Simulation summary

## Zr2Te (C2/m)
r2SCAN+rVV10 results
plasma frequency ω<sub>p</sub>: 2.01 eV
root mean square (RMS) electron velocity on the Fermi surface: 2.64 ×10⁵ m/s
figure of merit ρ<sub>0λ</sub>: 34.0 ×10⁻¹⁶ Ω m²
minimum plasma frequency: 1.39 eV
maximum plasma frequency: 2.68 eV
figure of merit ρλ along the optimal transport axis: 20.7 ×10⁻¹⁶ Ω m²

## CdCN<sub>2</sub> (No. 166)
r2SCAN with spin–orbit coupling results
energy separation of the spin-split valence bands: 0.00 meV
valence-band spin-splitting constant: 0.00 eV Å
energy separation of the spin-split conduction bands: 0.00 meV
conduction-band spin-splitting coefficient α: 0.00 eV Å

## SrRu<sub>4</sub>Ge<sub>6</sub> (No. 121)
r²SCAN results
mean Bader charge on strontium atoms: 1.36 e
mean Bader charge on ruthenium atoms: -0.51 e
mean Bader charge on germanium atoms: 0.11 e

## BaSrS<sub>2</sub> (No. 160)
r2SCAN+rVV10 results
average volume of barium atoms by Bader partitioning: 27.9 Å^3
average volume of strontium atoms by Bader partitioning: 19.1 Å^3
average volume of sulfur atoms by Bader partitioning: 35.8 Å^3

## MgRuIr<sub>6</sub> (No. 123)
r²SCAN results
mean atomic volume: 14 Å³/atom

## LaHO (No. 129)
r²SCAN results
average volume of lanthanum atoms by Bader partitioning: 19.8 Å^3
average volume of oxygen atoms by Bader partitioning: 16.0 Å^3
average volume of hydrogen atoms by Bader partitioning: 10.7 Å^3

## GeSb<sub>4</sub>Se<sub>7</sub> (No. 164)
r2SCAN shifted to the HSE06 gap with spin–orbit coupling results
calculated absorption onset relative to the band gap: 0.32 eV
direct absorption edge (α = 10 μm⁻¹): 1.18 eV
coefficient of direct absorption for 589 nm light: 76 per μm
ideal solar cell efficiency for a 0.5 μm thick absorber with direct absorption only: 4.0 %

## Ag<sub>4</sub>MnGe<sub>2</sub>S<sub>7</sub> (No. 9)
r²SCAN results
Ge–S nearest-neighbor distance: 2.19 angstrom
Mn–S nearest-neighbor distance: 2.39 angstrom
Ag–S nearest-neighbor distance: 2.50 angstrom

## Tl<sub>2</sub>(C<sub>2</sub>H<sub>2</sub>O<sub>4</sub>)(C<sub>2</sub>O<sub>4</sub>) (No. 14)
r2SCAN+rVV10 results
bulk/shear modulus ratio: 2.22
longitudinal sound velocity v<sub>L</sub>: 3.07 km s⁻¹
v<sub>t</sub>: 1.63 km s⁻¹
v<sub>m</sub>: 1.82 km s⁻¹
Debye characteristic temperature: 235 K
κ<sub>ph</sub>,min: 0.66 W/m·K

## SrCrU<sub>2</sub>N<sub>5</sub> (No. 71)
r²SCAN results
Cr–N nearest-neighbor distance: 1.91 angstrom
U–N nearest-neighbor distance: 2.23 angstrom
Sr–N nearest-neighbor distance: 2.88 angstrom

## Sc<sub>6</sub>CrS<sub>8</sub> (No. 139)
r²SCAN results
net magnetic moment μ: 0.3 μB/atom

## Pd<sub>8</sub>Au<sub>2</sub>Ge (No. 12)
r²SCAN results
mean atomic volume: 15 Å³/atom

## SnS<sub>2</sub> (No. 72)
r2SCAN+rVV10 results
energy above hull (E<sub>hull</sub>): 157 meV atom⁻¹
cohesive energy per atom: 3.57 eV/atom
calculated density: 3.49 g/cm³
formation energy with SOC: -0.360 eV/atom
lab value: SnS2 (P-3m1): cohesive energy = 3.49 eV per atom (heats of formation), formation enthalpy = -167.4 kJ/mol, or -0.5783 eV/atom (298 K); SnS2 (α): density = 4.5 g/cm³

## monoclinic SrCrO<sub>4</sub>
GW (G0W0 from r2SCAN) results
calculated direct band gap: 5.37 eV
Z factor at the valence band edge: 0.74
Z<sub>CBM</sub>: 0.75
calculated SOC-corrected band gap: 5.32 eV
calculated minimum direct band gap with spin-orbit coupling: 5.37 eV
lab value: band gap = 2.44 eV (powder, UV-visible diffuse reflectance)

## Ba<sub>2</sub>SrIn<sub>2</sub>Bi<sub>4</sub> (No. 12)
r2SCAN+rVV10 results
real part of the dielectric constant at a wavelength of 633 nm: 9.9
imaginary part of the relative permittivity at 633 nm: 14

## Ba<sub>2</sub>YF<sub>7</sub> (No. 14)
r²SCAN results
m<sub>e</sub>*: 0.66 m_0